First-principles data

* Y5NiS4 (space group I4/m): vdW-DF3-opt2 V/N 20.9 A^3/atom
* tetragonal Ba2 In2 O1 P2 (space group #139): MACE-MPA-0 (machine-learned potential) V/N 26.0 A^3/atom
* orthorhombic ordered Cd0.5Hg0.5Se0.5Te0.5 (space group #25), under biaxial strain of +1% in the (010) plane: LAK (remark: doubtful: so small a gap may close between the k-points) calculated bandgap energy 0.04 eV
* triclinic C46H26Br6N8O12 (space group #2), pressure: 3 GPa: HSE06+D3(BJ) calculated minimum direct energy gap 2.245 eV
* monoclinic C5H5NO3S (space group #14), pressure: 4 GPa: DD-RSH-CAM calculated bandgap energy 5.60 eV
* trigonal Ag1 Cl6 Rb1 Si1 (space group #149), pressure: 1 GPa: PBEsol median photon energy of the optical transitions 9.057 eV
* γ-Ni2SiO4, (001) biaxial strain, ε∥ = +3%, ε⊥ = 0: HSE06 net magnetization 0.57 μ_B/atom
* cubic Ag1 Al1 Pd1 Zn1 (space group #216): r²SCAN length of lattice vector a 6.189 Å, ρ_calc 8.591 g/cc, mean NN distance 2.680 Å
* monoclinic C28H16N2 (space group #15), pressure: 1.5 GPa: RS-DDH calculated bandgap energy 2.70 eV
* orthorhombic Ni4B3, pressure: 9 GPa: PET-OMAD-S (machine-learned potential) V/N 7.9 A^3/atom; vs experimental value: Ni4B3 (Pnma) at ambient pressure: volume 8.36 Å³/atom (diffraction)
* tetragonal Bi2 Cu1 In1 O2 S2 (space group #115): r2SCAN+D3(BJ) ρ_calc 7.866 g/cc, mean NN distance 2.545 Å, length of lattice vector a 3.870 Å, lattice constant c 9.758 Å, mean bond length between the In site and its 4 nearest neighbours 2.737 Å
* monoclinic Al1 As7 Ga2 In4 (space group #5): HSE06 calculated minimum direct energy gap 0.935 eV
* hexagonal As1 Au1 C2 Mn4 (space group #187): r2SCAN+rVV10 (remark: doubtful) mean density of states in a window of roughly ±0.2 eV centred on EF 0.360 states/eV per atom
* Ru2ZnGa (space group I4/mmm), on the lattice of Fe2ZnGa: PBEsol mean NN distance 2.504 Å, mean bond length between the Ru site and its 12 nearest neighbours 2.596 Å
* tetragonal O4 Ti1 W1 (space group #109), under biaxial strain of +2.4% in the (001) plane: r²SCAN length of lattice vector a 6.886 Å, lattice constant c 5.661 Å, ρ_calc 7.318 g/cc, mean NN distance 1.983 Å, smallest first-neighbour distance of titanium 1.980 Å, maximum first-shell bond length around titanium 2.101 Å
* orthorhombic Ba2 S6 Sn1 W1 (space group #31): mTASK calculated minimum direct energy gap 0.642 eV
* monoclinic C6H4Br2O2Se (space group #7), pressure: 1 GPa: r2SCAN+D3(BJ) lowest zone-center optical phonon frequency (negative if imaginary) 26.75 cm⁻¹
* hexagonal B2 Ir3 U1 (space group #191): HSE06 calculated bandgap energy 0.00 eV; vs experimental value: B2 Ir3 U1 (phase not stated): band gap 0 eV (a metal, no gap)
* monoclinic Al4 As1 Ga1 N2 P4 (space group #8): HSE06 V/N 17.3 A^3/atom
* orthorhombic Cu1 Ga2 Te4 (space group #40): MACE-MPA-0 (machine-learned potential) transverse elastic wave velocity in the polycrystal 1.628 km/s, θD^el 173.2 K
* Nb3Ga4 (space group Immm): PBEsol enthalpy of formation -0.24 eV/atom
* NaGeP (space group P63mc): r²SCAN effective mass of electrons 0.28 m₀
* RuNi6Cu (space group P4/mmm): MACE-MPA-0 (machine-learned potential) bulk modulus B 196 GPa
* GaAlN2 (space group P3m1), P3m1 order with 12% unlike pairs: PBEsol relative energy taking the P3m1 atomic ordering with 25% unlike-species pairs as zero -0.825 meV per atom